Calculated properties

r²SCAN gives TiB (Cmcm) a mean density of states in a window of roughly ±0.2 eV centred on EF of 0.477 states/eV per atom, a mean carrier speed at the Fermi energy of 4.139 10⁵ m/s, a G_VRH of 200.7 GPa, an aggregate Young's modulus Y (VRH) of 459.0 GPa, a Voigt-Reuss-Hill Poisson ratio ν_VRH of 0.143 and a longitudinal sound velocity vl (polycrystalline) of 10.25 km/s. As measured, TiB (Pnma) has a Young's modulus of 371 GPa.

PET-OMAD-S+D3(BJ) (machine-learned potential) gives BeZn4S4Se (R3m) a K0 of 81 GPa.

r²SCAN+D3(BJ) gives ZnN6 (P21/c) an a of 3.441 Å, a b-axis length of 16.09 Å, a lattice constant c of 7.316 Å, a density of 2.632 g/cm^3, a mean NN distance of 1.278 Å and a conventional-cell β of 111.5 degrees. Measurements on ZnN6 (P21/c) find a = 3.459, b = 16.261 Å (experimental cell quoted from ICSD 430428, on the paper's own axes).

r²SCAN gives Sr2Ca2Mg2AsP3 (Cm) an E_f of -1.28 eV per atom.

BLYP predicts that Zr2Nb4C3 (P-3m1) (on the lattice of Ti2Nb4C3) has a mean density of states in a window of roughly ±0.2 eV centred on EF of 0.689 states/eV per atom.

r²SCAN predicts that ZnAl2SiN4 (I-42m) (remark: without LO-TO splitting) has a highest Γ-point phonon frequency of 833 cm⁻¹.

AM05 gives Ta4Nb2Mo (Cmmm) a theoretical bandgap of 0.00 eV.

HSE predicts that K2NiF4-type Rb2MgF4 (I4/mmm) has an E_f of -3.22 eV per atom.